Computed values

Within LDA (VWN), cubic VW (Fd-3m, #227) (+1.5% biaxial strain in (111), no Poisson relaxation) is found to have a D(E) averaged from about 0.2 eV below to about 0.2 eV above EF of 0.934 states/eV per atom and an average Fermi velocity of 4.991 10⁵ m/s.

cubic Laves phase NbCr2 was studied in r²SCAN, where its V/N equals 13.8 Å3/atom. Experimentally, it has a volume of 14.13 Å³/atom (diffraction).

Within HSE06, A15 Zr3Sn is found to have a D(E) averaged from about 0.4 eV below to about 0.4 eV above EF of 1.057 states/eV per atom and a highest zone-center phonon frequency of the computed cell of 244.2 cm^-1.

alpha-Ti (P63/mmc) (+1.2% biaxial strain in the (10-10) plane) was studied in GGA-PBEsol, where its minimum optical phonon frequency ω_min at the Γ point (imaginary modes negative) equals 124.7 cm^-1.

tetragonal Mg2Sc2Ni (I4/mmm, #139) (+1% equibiaxial strain in (001)) was studied in MACE-MPA-0 (machine-learned potential) (remark: without LO-TO splitting), where its highest phonon wavenumber at q = 0 (without LO–TO splitting) equals 242 cm^-1.

Within r²SCAN, trigonal SrRuIrSe6 (P312, #149) is found to have a D(E) averaged from about 0.2 eV below to about 0.2 eV above EF of 0.526 states/eV per atom, a GH of 24.96 GPa, a Hill-averaged Young's modulus of 66.56 GPa, an elastic stiffness coefficient c11 of 134.2 GPa, an elastic stiffness coefficient c12 of 78.04 GPa and an elastic stiffness coefficient c13 of 53.95 GPa.

Within r2SCAN+rVV10, monoclinic TiNbSe4 (P2/m, #10) is found to have a V/N of 22.1 Å3/atom.

Within GGA-PBEsol, CrB-type HfNi is found to have a V/N of 15.6 Å3/atom.

Within r²SCAN, hexagonal SrZrO3 (P6_3/mmc, #194) is found to have a ΔEf of -3.47 eV/atom. Measurements on SrZrO3 (Pnma) find a formation enthalpy of -422.6 kcal/mol (298 K).

Within HSE06, CaAgAl6 (P4/mmm) (remark: doubtful: it includes the strain energy of another functional's geometry) is found to have a ΔEf of -0.14 eV/atom.

Rb2PbCd2Se4 (C2/m) was studied in PET-OMat-S+D3(BJ) (machine-learned potential), where its minimum optical phonon frequency ω_min at the Γ point (imaginary modes negative) equals 34.43 cm^-1.

Y3Sc2InN6 (P4/mmm) was studied in HLE17, where its calculated bandgap energy equals 0.75 eV.